At the DFT (PBE) level, Au₃In₂Bi(010) surface (space group C2/m, #12) (10.8 Å film) shows an average DOS within approximately ±0.2 eV of the Fermi level of 0.368 states/eV per atom.
According to DFT (PBEsol), wurtzite ZnSe (space group P6₃mc, #186) has a mean atomic volume of 22 Å^3/atom. Measurements on it find a volume of 22.39 Å³/atom (diffraction).
According to PBE0@PBE, BC8 C(001) surface (6.7 Å film, hydrogen-capped) has a conduction band minimum below the vacuum level of 0.5 eV.
According to rev-vdW-DF2, a neutral H interstitial in BN (space group Fmm2) (under +0.75% of biaxial strain in the (010) plane, 24-atom cell) (remark: doubtful: the moment doesn't fit the electron count, so bands are partly filled on this k-mesh) has a net spin magnetic moment per cell of 0.594 Bohr magnetons and a largest single-site spin moment (m_max) of 0.045 Bohr magnetons.
According to MACE-MPA-0 (machine-learned potential), NiCu₃ (space group C2/m, #12) has a mean atomic volume of 12 Å^3/atom.
According to DFT (PBEsol), FeCo₂(11-20) surface (space group P-6m2, #187) (4.9 Å film) has a surface energy γ of 2.7 J m-2.
According to MACE-MPA-0 (machine-learned potential), Al₄PSb₂As (space group I-4, #82) has a ΔH_f of -0.3 eV/atom.
At the r2SCAN meta-GGA level, Si-site Bi (site 3 of 5) in SiC (space group P3m1, #156) (1 in 20) shows a lattice parameter a of 3.112 Å, a c-axis length of 12.73 Å, an average distance from the impurity site to the 4 nearest atoms of 2.152 Å and a ΔV/V (per-atom volumes) of 3.397 %.